Computed values

ZrTi2WN6 [Pmm2]
functional: DFT (r2SCAN)
magnetic moment: 0.00 μB per atom

Co2TiSi [Pnma]
functional: DFT (r2SCAN)
remark: the magnetic order is undecided
magnetic moment: 0.00 μB per atom
expt.: Co2TiSi (Fm-3m): saturation moment per atom = 0.4725 μB (polycrystal, 2 K, SQUID-VSM saturation magnetization)

ZrPtPb [F-43m]
functional: DFT (r2SCAN)
magnetic moment: 0.00 μB per atom

TiV5O8 [Cm]
functional: r2SCAN+U
remark: the magnetic order is undecided
magnetic moment: 0.07 μB per atom

AlGeBi [Cc]
functional: r2SCAN+rVV10
magnetic moment: 0.00 μB per atom

B20 CrGe [P213]
functional: DFT-PBEsol
magnetic moment: 0.36 μB per atom

GaCuGeP3 [C2]
functional: r2SCAN+rVV10
magnetic moment: 0.00 μB per atom

Cs2Te [Fm-3m]
functional: r2SCAN+rVV10
magnetic moment: 0.00 μB per atom

Al4AgGeSb3 [P-43m]
functional: r2SCAN+D4
magnetic moment: 0.00 μB per atom

PdCu3O3 [P4122]
functional: r2SCAN+U+rVV10
magnetic moment: 0.00 μB per atom

Hf3Al2N5 [C2/m]
functional: DFT (r2SCAN)
magnetic moment: 0.00 μB per atom

MnB [I41/amd]
functional: DFT (r2SCAN)
magnetic moment: 1.09 μB per atom
expt.: MnB (Pnma): saturation moment per atom = 0.96 μB

BaCoPtO4 [P4/mbm]
functional: r2SCAN+U
remark: the magnetic order is undecided
magnetic moment: 0.00 μB per atom

layered MoLiO2 [R-3m]
functional: r2SCANh
magnetic moment: 0.00 μB per atom

Sc2CaO4 [P-6]
functional: DFT (r2SCAN)
magnetic moment: 0.00 μB per atom

Nb2Sr [Pmma]
functional: DFT (r2SCAN)
remark: the magnetic order is undecided
magnetic moment: 0.03 μB per atom

TiGa2S5 [P21/c]
functional: r2SCAN+rVV10
magnetic moment: 0.00 μB per atom

FeNaO3 [C2/m]
functional: DFT (r2SCAN)
magnetic moment: 0.00 μB per atom

CoK2O3 [Cmce]
functional: DFT (r2SCAN)
magnetic moment: 0.00 μB per atom

Y3B2 [Pmmm]
functional: DFT (r2SCAN)
magnetic moment: 0.00 μB per atom

VAl2O4 [Imma]
functional: hybrid DFT (HSE06)
magnetic moment: 0.00 μB per atom

Bi5In2Ni3 [P4/mmm]
functional: r2SCAN+rVV10
magnetic moment: 0.00 μB per atom

Cu5C2S [P63mc]
functional: DFT (r2SCAN)
magnetic moment: 0.00 μB per atom

Ti4N5 [I4/m]
functional: DFT (r2SCAN)
magnetic moment: 0.00 μB per atom